With r²SCAN+rVV10, we obtain for SrCd2As2 (P-3m1) a formation energy from the elements of -0.78 eV per atom. With r²SCAN, we obtain for ZnSO4 (I-4) (gap: HSE06, wavelength: 589, thickness: 500) a calculated Kane energy E_P of the lowest direct interband transition of 0.24 eV. With r²SCAN, we obtain for Mn3Co6Sn2As (P-3m1) a volume of 12.7 Å3/atom. With r²SCAN, we obtain for Cs2Mn2AsN (P4mm) a largest site-resolved magnetic moment of 3.35 μB, a saturation magnetic polarisation J_s of 0.00 T, an unsigned degree of spin polarisation at E_F of 0.0 % and an energetic preference for ferromagnetism over the lowest-lying alternative ordering of -412.3 meV per magnetic atom. When BN (F-43m) is measured, the volume is 5.91 Å³/atom (diffraction). Calculations on BN (P63mc) with r²SCAN yield a volume of 11.3 Å3/atom. Calculations on ZnMn2F6 (C2/m) with r²SCAN yield a largest site-resolved magnetic moment of 4.23 μB, a saturation magnetic polarisation J_s of 0.52 T and an energetic preference for ferromagnetism over the lowest-lying alternative ordering of -16 meV per magnetic atom. With G0W0 with the Bethe-Salpeter equation (from r²SCAN), we obtain for thoreaulite (SnTa2O6) a calculated optical bandgap at the G0W0/BSE level of 3.41 eV, a lowest zero-momentum exciton energy E_X (G0W0/BSE) of 3.44 eV and a calculated exciton binding energy included in the optical gap of 0.30 eV. Calculations on Cr2F5 (C2/m) with GGA-PBE yield a formation energy from the elements of -2.46 eV per atom. Calculations on PdIn2S4 (I4/m) with r²SCAN yield a volume of 23.6 Å3/atom. Calculations on YFeCo4 (P6/mmm) with r²SCAN yield a volume of 14.0 Å3/atom. When NaFe2O3 (P-3m1) is measured, the volume is 10.42 Å³/atom (diffraction). With r²SCAN, we obtain for NaFe2O3 (P-3m1) a volume of 10.3 Å3/atom. With GGA-PBE, we obtain for AlSeI (Pmn21) a formation energy from the elements of -0.78 eV per atom. With GGA-PBE, we obtain for Rb2KScF6 (I4/m) a formation energy from the elements of -3.30 eV per atom. With r²SCAN, we obtain for V2BeB6 (P6/mmm) a shear modulus of 213.1 GPa and an elastic modulus (E) of 503 GPa. Calculations on Sr2FeTiO6 (R-3m) with r²SCAN+U yield a largest site-resolved magnetic moment of 3.95 μB, a saturation magnetic polarisation J_s of 0.40 T and an energetic preference for ferromagnetism over the lowest-lying alternative ordering of 19 meV per magnetic atom. Experiment gives Fe2VO4 (spinel, Fd-3m) a saturation moment per atom of 0.109 μB (4.2 K). With r²SCAN+U, we obtain for Fe2VO4 (C2/m) a largest site-resolved magnetic moment of 3.47 μB, a saturation magnetic polarisation J_s of 1.07 T and an energetic preference for ferromagnetism over the lowest-lying alternative ordering of -22 meV per magnetic atom.